Within DFT (PBEsol), the (100) face of SnPb$_{2}$S$_{3}$ (#59) (12.4 Å film) is found to have an ionisation energy of 4.32 eV. Within r2SCAN meta-GGA, a (001)-cut slab of GaNbF$_{6}$ (about 13 Å thick (on the ordered crystal's own axes), with Cl for the outermost F) is found to have an ionisation energy of 7.51 eV. Within r2SCAN meta-GGA, the (100) surface of YMoO3 (Pnma) (5.9 Å film) (remark: not the ground state; doubtful: the cell's symmetry or starting geometry may have kept it from a lower structure) is found to have an ionisation energy of 3.98 eV. The (11-20) surface of InBSb2 (P3m1) (8.1 Å film) was studied in r²SCAN+D3(BJ), where its ionisation energy equals 4.62 eV. Within r²SCAN+D3(BJ)-ATM, the (100) face of InSrN (#129) (5.8 Å film) is found to have an ionisation energy of 3.54 eV. The (11-20) face of LaCsSTe (#160) (4.5 Å film) was studied in optB88-vdW, where its ionisation energy equals 4.75 eV. The (010) surface of YbBr2 (Pbcn) (8.1 Å film) was studied in HSE06 hybrid DFT, where its ionisation energy equals 5.57 eV. The (11-20) face of Ba$_{2}$NH (#164) (9.6 Å film) was studied in DFT-LDA, where its ionisation energy equals 2.24 eV. Within AM05, the (001) face of PdRb$_{2}$H$_{2}$ (#139) (12.7 Å film) is found to have an ionisation energy of 1.54 eV. Within TM, the (110) face of InIrO$_{4}$ (#109) (9.3 Å film) is found to have an ionisation energy of 6.10 eV. Within r2SCAN meta-GGA, the (100) face of GeO$_{2}$ (#12) (13.7 Å film) is found to have an ionisation energy of 8.84 eV. An isolated sheet of BiSc$_{2}$SbTe$_{6}$ (#8) (1 layer) was studied in r²SCAN+rVV10 (remark: doubtful), where its ionisation energy equals 5.41 eV. Within DFT (PBEsol), the (100) face of InBa$_{2}$O$_{3}$Br (#129) (6.4 Å film) is found to have an ionisation energy of 4.65 eV. Within DFT-LDA, the (010) face of MgBaF$_{4}$ (#63) (14.4 Å film) is found to have an ionisation energy of 8.51 eV. The (100) face of Ga$_{3}$N$_{2}$P (#44) (6.8 Å film) was studied in DFT (PBEsol), where its ionisation energy equals 5.49 eV. A sheet of Ga2SeS (P2/m) (2 layers) was studied in HSE06+D3(BJ), where its ionisation energy equals 6.14 eV. Within HSE06+D3(BJ), an isolated sheet of MoTiS$_{4}$ (#8) (2 layers) (remark: doubtful: this k-mesh is coarse for a metal) is found to have an ionisation energy of 6.46 eV. Within r²SCAN+rVV10, the (100) face of AgLi$_{2}$AsS$_{4}$ (#121) (5.5 Å film) is found to have an ionisation energy of 6.13 eV. Within r2SCAN meta-GGA, the (100) face of BaBF$_{5}$ (#31) (12.4 Å film) is found to have an ionisation energy of 8.52 eV. Within DFT (PBEsol), the (010) face of Mg$_{2}$C$_{3}$ (#12) (9.3 Å film) is found to have an ionisation energy of 4.28 eV. Within r²SCAN+rVV10, the (11-20) face of Sn$_{2}$Pb$_{3}$Se$_{4}$Te (#160) (8.6 Å film) is found to have an ionisation energy of 4.67 eV. Within HISS, the (010) face of NbRhO$_{4}$ (#13) (5.7 Å film) is found to have an ionisation energy of 8.82 eV. The (010) face of CdMgS$_{2}$ (#26) (7.0 Å film) was studied in BEEF-vdW, where its ionisation energy equals 6.64 eV. The (010) face of Pb$_{3}$S$_{2}$Se (#11) (12.0 Å film) was studied in r²SCAN+rVV10, where its ionisation energy equals 4.62 eV. Within r2SCAN meta-GGA, the (001) face of HgP$_{2}$ (#96) (14.7 Å film) is found to have an ionisation energy of 4.94 eV. Within r²SCAN+rVV10, the (100) face of PbSr$_{4}$S$_{5}$ (#139) (4.2 Å film) is found to have an ionisation energy of 4.73 eV. Within DFT (PBEsol), the (100) face of GeSi$_{3}$ (#59) (5.8 Å film, hydrogen-capped) is found to have an ionisation energy of 4.76 eV. In the lab, GeS (orthorhombic (GeS-type, Pnma)) shows an ionisation energy of 5.7 eV (photoemission). An isolated sheet of alpha-GeS (2 layers) was studied in rev-vdW-DF2, where its ionisation energy equals 5.09 eV. The (100) surface of AlB2P2As (I-4m2) (8.6 Å film) was studied in HSE12, where its ionisation energy equals 5.12 eV. The (100) surface of Pb5S2Se3 (Immm) (8.5 Å film) was studied in DFT (PBEsol), where its ionisation energy equals 4.71 eV. The (11-20) face of AlRbSbH (#160) (4.4 Å film) was studied in HSE06 hybrid DFT, where its ionisation energy equals 4.05 eV. Within DFT (PBEsol), the (11-20) face of LuLiTe$_{2}$ (#166) (6.3 Å film) is found to have an ionisation energy of 4.40 eV.